DFT results

1. Cd8SeS3Te4 (Pm, No. 6): Stillinger-Weber (force field) cell volume per atom 29.5 Å³ per atom
2. Al2IrCo (I4/mmm, No. 139): revTPSS cell volume per atom 12.4 Å³ per atom
3. ZrO5 (Cmcm, No. 63): rev-vdW-DF2 cell volume per atom 13.4 Å³ per atom
4. SnIn2ZnAs4 (I-42m, No. 121): DFT (PBEsol) cell volume per atom 26.6 Å³ per atom
5. Ga2In4N3As3 (P3m1, No. 156), +1.5% biaxial strain in the (0001) plane: DFT (PBEsol) cell volume per atom 20.1 Å³ per atom
6. Heusler GaMnCo2, +3.6% biaxial strain in the (001) plane: AM05 cell volume per atom 11.5 Å³ per atom
7. Zr3S2Se2Te2 (P-3m1, No. 164), P-3m1 order with 17% unlike pairs: r²SCAN+D3(BJ) cell volume per atom 26.3 Å³ per atom
8. KYIn2Cl6 (R3), R3 order with 70% unlike pairs: PET-MAD-S 1.6 (machine-learned potential) (remark: doubtful: it relaxed to a cell whose proportions differ from the given one's by over 8%) cell volume per atom 33.2 Å³ per atom
9. VW5N6 (P3m1, No. 156): HSE06 hybrid DFT cell volume per atom 11.3 Å³ per atom
10. HNiO2 (Pmn21, No. 31): r²SCAN+rVV10 cell volume per atom 8.0 Å³ per atom
11. CH3N3O2S (P-1, No. 2), at 1 GPa: r²SCAN+D3(BJ) cell volume per atom 10.4 Å³ per atom; vs measured: CH3N3O2S (P-1) at ambient pressure: volume 11.45 Å³/atom (120 K, diffraction)
12. GaIrTiMg (F-43m, No. 216): r2SCAN meta-GGA cell volume per atom 14.9 Å³ per atom
13. Zn4CdO5 (I4/mmm, No. 139): r2SCAN meta-GGA cell volume per atom 10.6 Å³ per atom
14. Sn4InNi2Au (P-3m1, No. 164), -1% biaxial strain in the (11-20) plane: HSE12 cell volume per atom 20.2 Å³ per atom
15. Mn7S2Te5 (R3m, No. 160): DFT (PBEsol) cell volume per atom 26.8 Å³ per atom
16. SnNiPtMn (F-43m, No. 216), at 4 GPa: DFT (PBEsol) cell volume per atom 14.5 Å³ per atom
17. In4K4Po3Te (Cm, No. 8): r2SCAN meta-GGA cell volume per atom 38.8 Å³ per atom
18. Pd2Ni7 (P-31m, No. 162): PET-OMat-S (machine-learned potential) cell volume per atom 11.9 Å³ per atom
19. Cr2Ti2CN3 (Cmm2, No. 35), +1% uniaxial strain along [001]: DFT (PBEsol) cell volume per atom 9.0 Å³ per atom
20. C18H4Cl4As4S4 (P-1, No. 2): PET-OMat-S+D3(BJ) (machine-learned potential) cell volume per atom 15.6 Å³ per atom
21. PbTi3 (I4/mmm, No. 139): PET-OMAD-S (machine-learned potential) cell volume per atom 18.0 Å³ per atom
22. GaZnRuIr (F-43m, No. 216): DFT-LDA cell volume per atom 13.1 Å³ per atom
23. Ce4Pt3GeIn2 (Amm2, No. 38): r2SCAN meta-GGA cell volume per atom 23.2 Å³ per atom
24. CrCa2P3 (P-1, No. 2), -3% biaxial strain in the (001) plane: HSE06 hybrid DFT cell volume per atom 19.5 Å³ per atom
25. C14H12N2O4 (P-1, No. 2), at 6 GPa: PET-OMAD-S+D3(BJ) (machine-learned potential) cell volume per atom 7.1 Å³ per atom; vs measured: C14H12N2O4 (P-1) at ambient pressure: volume 9.58 Å³/atom (150 K, diffraction)
26. Al5Co4Mo (P4/mmm, No. 123): optPBE-vdW cell volume per atom 12.4 Å³ per atom
27. NaAgCdSeS (P3m1), -1.5% uniaxial strain along [1-100]: vdW-DF2 cell volume per atom 25.7 Å³ per atom
28. Sn2LaKO6 (P4/mmm, No. 123), -2.4% uniaxial strain along [100]: r2SCAN meta-GGA cell volume per atom 13.3 Å³ per atom
29. BeHg5S3Se3 (P3m1, No. 156): r2SCAN meta-GGA cell volume per atom 25.8 Å³ per atom
30. AuRuSc2 (Fm-3m, No. 225): DFT (PBEsol) cell volume per atom 17.3 Å³ per atom
31. WY6O12 (R-3, No. 148), +2% uniaxial strain along [0001]: MACE-MPA-0 (machine-learned potential) cell volume per atom 14.1 Å³ per atom; vs measured: unstrained WY6O12 (R-3): volume 13.48 Å³/atom (diffraction)
32. Mo3TaSSe7 (Pm, No. 6): GFN1-xTB (tight binding) (remark: doubtful: it relaxed to a cell whose proportions differ from the given one's by over 8%) cell volume per atom 19.2 Å³ per atom